Formula  Symmetry  expt.  Functional  Remark  Result
stannite-type ZnCu<sub>2</sub>GeSe<sub>4</sub>  -  ZnCu2GeSe4 (I-4): band gap 1.38 eV (powder, diffuse reflectance)  r2SCAN meta-GGA  doubtful: the gap is so narrow that the bands may be crossed or inverted  calculated smallest direct gap 0.088 eV
AgAuPd<sub>2</sub>  C2/m  -  DFT (PBEsol)  -  density of states at the Fermi level 0.580 states/eV per atom; mean Fermi velocity 5.266 10⁵ m/s
TaPb<sub>2</sub>FeSe<sub>6</sub>  Fm-3m  -  DFT (PBE)  -  density of states within about 0.2 eV of the Fermi level 0.718 states/eV per atom; spin polarisation near the Fermi level -32.11 %; largest spin moment on one atom 3.129 μB
Ni<sub>7</sub>CoSi<sub>3</sub>Ge  Pm  -  PET-OMat-S (machine-learned potential)  -  bulk modulus 190 GPa